First-principles data

Compound & Symmetry & System & Theory & Remark & Result & lab value \\
\hline
CsAuF6 & R-3m & -0.5% biaxial strain in the (0001) plane & SCAN+rVV10 & - & theoretical energy gap 2.94 eV & - \\
Mg3Se2Te & Imm2 & - & WC & - & theoretical energy gap 1.91 eV & - \\
ReAlPb & I4mm & - & SOGGA & - & C44 122.8 GPa; Poisson's ratio (Voigt–Reuss–Hill average) 0.223; polycrystalline longitudinal elastic wave velocity v_l 4.595 km s⁻¹; isotropic aggregate V_S 2.744 km s⁻¹; θ_D from elastic constants 350.2 K & - \\
Pb4Zr3O10 & I4/mmm & using the Ba4Zr3O10 cell parameters & DFT-r2SCAN & - & lowest optical-branch frequency at the BZ center (negative for an imaginary mode) -132.2 1/cm & - \\
InB3N4 & Cm & +1% biaxial strain in the (001) plane, other dimensions held & revTPSS & - & theoretical minimum direct band gap 0.663 eV & - \\
Ti3C2N & I4/mmm & - & SCAN & doubtful: it includes the strain energy of another functional's geometry & formation enthalpy -1.39 eV per atom & - \\
Sr4BaTe5 & I4/mmm & - & DFT-PBEsol & - & lowest optical-branch frequency at the BZ center (negative for an imaginary mode) 28.01 1/cm; average ε_∞ 6.232; mean phonon thermal conductivity κ_ph at a temperature of 300 K 6.053 W/m-K; κ_ph(300 K) perpendicular to the c axis 7.046 W/m-K; isotropic average of the lattice thermal conductivity tensor at 300 K in the absence of isotopic disorder 6.191 W/m-K; polarization-averaged long-wavelength refractive index 2.496 & - \\
alpha-SnS & Pnma & - & DFT-r2SCAN & - & a-axis length 11.38 Å; b 3.958 Å; unit-cell parameter c 4.544 Å; crystal density 4.893 g/cm^3; average nearest-neighbor distance 2.634 Å; shortest bond length from Sn to its first coordination sphere 2.634 Å & a = 11.19, b = 3.98, c = 4.33 Å (295 K, synchrotron powder XRD, on the paper's own axes), density 5.08 g/cm³ (288 to 298 K) \\